Computed values

Zn₂Mg₂Se₃Te [Cm] by PET-MAD-S 1.6 (machine-learned potential) => formation enthalpy -1.06 eV per atom
Ni₆As₂P [P-6] by DFT (PBEsol) => N(E) within ~0.2 eV of EF 0.651 states/eV per atom
PtNi₃ [Pm-3m], using the Ni₃Fe cell parameters by r2SCAN meta-GGA (remark: doubtful) => magnetization M 0.65 μB/atom [experiment: unstrained PtNi3 (Cu3Au type, Pm-3m): saturation moment per atom = 0.415 μB (0 K, ordered state)]
Cu₂La [P6/mmm] by PBE+D3(BJ) => mean atomic volume 20.0 Å³/atom [experiment: volume = 20.76 Å³/atom (diffraction)]
ScY₃Si₆N₈O₆ [Cm], uniaxial [100] strain of -1% by DFT (PBEsol) => maximum first-shell Y–neighbour separation r_max 2.930 Å, average strain perpendicular to the loading direction 0.233 %
Ti₃SrBa₂O₉ [P-3m1] by DFT (PBE) (remark: doubtful) => harmonic mean of the directional hole effective masses 1.156 m_e
MnLi₂F₄ [Cmmm], (001) biaxial strain, ε = -2% by MACE-MPA-0 (machine-learned potential) => strain-induced change in total energy 3.033 meV per atom, average in-plane stress (σxx + σyy)/2 (tensile > 0) -2.002 GPa
AuCu [Pm-3m] by DFT-LDA (remark: doubtful) => mean carrier speed at the Fermi energy 10.14 10⁵ m/s
LiBS2 [P3m1], +2% uniaxial strain along [0001] by DFT-LDA => mean atomic volume 14.6 Å³/atom
Li6SiWTe8 [P-42m] by PET-OMAD-S (machine-learned potential) => lowest q = 0 optical phonon frequency ν_opt (minus sign if imaginary) -26.56 cm⁻¹
ZrHf2O6 [C222] by DFT (PBEsol) => mean atomic volume 24.6 Å³/atom
tantalum nitride [P-6m2], using the WN cell parameters by DFT (PBEsol) => average distance from each atom to its closest neighbor 2.185 Å, Ta-site bond length averaged over the 6 nearest neighbours 2.185 Å
CoAgSi2 [Pmn21] by DFT (PBEsol) => N(E) within ~0.2 eV of EF 0.387 states/eV per atom
MoWTa₂S₈ [Cm], (001) biaxial strain, ε = +2.4% by PBE+D3(BJ) => N(E) within ~0.4 eV of EF 0.411 states/eV per atom, strain-induced change in total energy 8.105 meV per atom, average in-plane stress (σxx + σyy)/2 (tensile > 0) 2.834 GPa
MoVGeSi₃ [Amm2] by r2SCAN meta-GGA => formation enthalpy -0.32 eV per atom
VBiS₄ [P2/m], uniaxial [010] strain of -0.75% by PBE+D3(BJ) (remark: doubtful: the average over energy may be far from the value at the Fermi level itself, and can even change the other way) => N(E) within ~0.2 eV of EF 0.345 states/eV per atom
sodium ferrite [R-3m] by DFT-LDA => lattice parameter along the a axis 2.855 Å, cell parameter along the c axis 15.22 Å, ρ 5.140 g/cm3, average distance from each atom to its closest neighbor 2.004 Å, shortest Fe–neighbor distance in the first coordination shell 1.915 Å, maximum first-shell Fe–neighbour separation r_max 1.915 Å [experiment: a = 3.03, c = 15.96 Å (F5_1 type); NaFeO2 (phase not stated): density = 4.05 g/cm³]
germanium, pressurized to 3 GPa by WC => computed VBM–CBM gap 0.00 eV
GaAl3N4 [Cm], +1.2% biaxial strain in the (001) plane by DFT (PBEsol) => strain-induced change in total energy 3.494 meV per atom, average in-plane stress (σxx + σyy)/2 (tensile > 0) 4.418 GPa
Al₂GaP₃ [P3m1], (0001) biaxial strain, ε = -2.4% by DFT-LDA => harmonic mean of the directional hole effective masses 0.295 m_e, strain-induced change in total energy 14.71 meV per atom, average in-plane stress (σxx + σyy)/2 (tensile > 0) -5.078 GPa
zirconium disulfide, 2D form, using the ZrSe₂ cell parameters by DFT (PBE) => VBM depth below vacuum 6.64 eV
TaGeSi [I4mm], -0.75% biaxial strain in the (001) plane by DFT (PBE) => lattice parameter along the a axis 3.318 Å, cell parameter along the c axis 8.409 Å, ρ 10.10 g/cm3, average distance from each atom to its closest neighbor 2.720 Å, shortest Ta–neighbor distance in the first coordination shell 2.710 Å, maximum first-shell Ta–neighbour separation r_max 2.848 Å
InScO₃ [R3c] by DFT (PBE) => harmonic mean of the directional hole effective masses 1.808 m_e
ordered AlP₀.₂₅As₀.₇₅ [P-43m], uniaxial [001] strain of -1% by HSE06@PBE => computed VBM–CBM gap 1.93 eV